{"compound": "Li3NbS4", "space_group": "P-43m", "system": "+0.75% biaxial strain in the (001) plane", "method": "optB88-vdW", "calculated minimum direct band gap [eV]": 2.983}
{"compound": "cubic Cs2HgTe", "space_group": "Fm-3m", "method": "GW (G₀W₀@LDA)", "calculated minimum direct band gap [eV]": 2.910}
{"compound": "Mg2Zn3O5", "space_group": "R3m", "system": "at 1.5 GPa", "method": "LDA", "calculated minimum direct band gap [eV]": 1.604, "observed": "Zn0.6Mg0.4O (alloy, wurtzite, P63mc): optical gap = 4.35 eV (film, 298 K, direct-gap plot, excitonic edge, barrier layer, optical transmittance)"}
{"compound": "α-Ge3N4", "method": "GLLB-SC", "calculated minimum direct band gap [eV]": 4.101}
{"compound": "cubic Na2O", "space_group": "Pn-3m", "method": "HSE", "calculated minimum direct band gap [eV]": 1.811}
{"compound": "argutite (GeO2)", "system": "(001) in-plane biaxial strain of +2.4%", "method": "GGA-PBEsol", "calculated minimum direct band gap [eV]": 1.381, "observed": "unstrained GeO2 (rutile, P42/mnm): band gap = 4.68 eV"}
{"compound": "rhombohedral MgZnO2", "space_group": "R-3m", "system": "(0001)-plane biaxial strain: -2.4%, cell clamped out of plane", "method": "rSCAN", "calculated minimum direct band gap [eV]": 3.740, "observed": "MgZnO2 (alloy, P63mc): band gap = 4.5 eV (film)"}
{"compound": "orthorhombic Ba3ZrTi2O9", "space_group": "Cmm2", "system": "(100) in-plane biaxial strain of +0.8%", "method": "GGA-PBEsol", "calculated minimum direct band gap [eV]": 2.378}
{"compound": "trigonal Hf2SSe3", "space_group": "P3m1", "method": "LDA", "calculated minimum direct band gap [eV]": 1.096, "observed": "Hf2SSe3 (alloy, P-3m1): band gap = 1.35 eV (300 K, optical absorption edge)"}
{"compound": "rhombohedral Li4NCl", "space_group": "R-3m", "system": "(0001) in-plane biaxial strain of -1%", "method": "WC", "calculated minimum direct band gap [eV]": 1.939}
{"compound": "orthorhombic BaSrZr2O6", "space_group": "Amm2", "system": "[010]–[001] shear strain: +1.5%", "method": "HSE06@PBE", "calculated minimum direct band gap [eV]": 5.498}
{"compound": "trigonal InAlN2", "space_group": "P3m1", "method": "GGA-PBE", "calculated minimum direct band gap [eV]": 0.590, "observed": "Al0.5In0.5N (alloy, wurtzite, P63mc): optical gap = 2.56 eV (film, sputtered on sapphire, degenerate n-type 10^20-10^21 cm-3, Burstein-Moss shifted)"}